DFT results

Formula; Symmetry; Case; Method; Remark; Result; expt.
tetragonal cesium iridium oxide (Cs3IrO4); I4/mmm; N replacing O (N(O)), 1-in-16 replacement; GGA-PBEsol; doubtful; substitution energy 3.01 eV; -
monoclinic Mg-Au-Ga compound Mg2AuGa2; C2/m; Al replacing Mg (Al(Mg)) (9-fold site), 1-in-12 replacement; r2SCAN+SOC; -; density of states within about 0.4 eV of the Fermi level 0.282 states/eV per atom; -
monoclinic thallium zirconium selenide (Tl2ZrSe3); P21/m; (010) slab, slab thickness = 8.0 Å; LDA; -; calculated smallest direct gap 1.865 eV; -
monoclinic copper silver indium telluride (Cu3AgIn4Te8); Cm; -; SevenNet-0 (machine-learned potential); -; "shear modulus (Hill average) 9.83 GPa; Young's modulus (Hill average) 27.21 GPa; highest zone-centre vibration of the computed cell 171.7 cm⁻¹; energy of mixing from AgInTe2 and CuInTe2 in the Pmn21 structure -0.697 meV/atom; Poisson's ratio (Hill average) 0.384; longitudinal speed of sound in a polycrystal 3.019 km/s"; -
orthorhombic strontium ruthenium gallium oxide (Sr4RuGaO8); Cmmm; neutral native Ga interstitial (Ga(i)), supercell of 28 atoms; HLE16; not the ground state; calculated gap between filled and empty levels 0.000 eV; -
monoclinic Ba2 H1 P1 Pd1(010) surface; P21/m; slab thickness = 8.8 Å; r²SCAN; -; surface energy 0.52 J/m²; -
cubic Ba-Ir compound BaIr2; P4332; Cu replacing Ir (Cu(Ir)), 1-in-16 replacement; r²SCAN; -; "lattice constant a 6.741 Å; mean distance from the doped site to its 3 nearest neighbours 2.466 Å; change in volume per atom -0.167 %"; -
Ba2PtCu; R3m; (11-20) surface, 4.4 Å film; HSE; -; work function 2.54 eV; -
triclinic ordered In0.75Ga0.25P0.375As0.625; P1; neutral Ga vacancy (V(Ga)) (next to 1 As and 3 P), pure-element reservoirs, 32-atom supercell; HSE; doubtful: it includes the strain energy of another functional's geometry; formation energy 4.91 eV; -
monoclinic ordered Ag2Si0.5Ge0.5S3; Cm; -; GW (G0W0@HSE06); -; calculated band gap 2.37 eV; -
tetragonal tantalum phosphide (TaP); I41md; -; r²SCAN; -; lattice constant a 3.319 Å; a = 3.32, c = 11.34 Å (body-centred tetragonal, non-centrosymmetric, single crystal, 300 K, x-ray diffraction)
orthorhombic lithium zirconium oxide (Li2ZrO3); Cmmm; (010) slab, slab thickness = 9.5 Å; HSE; -; "mean distance to the nearest neighbour 2.011 Å; distance between the film's outermost nuclei 7.462 Å; shortest distance between two atoms 1.901 Å"; -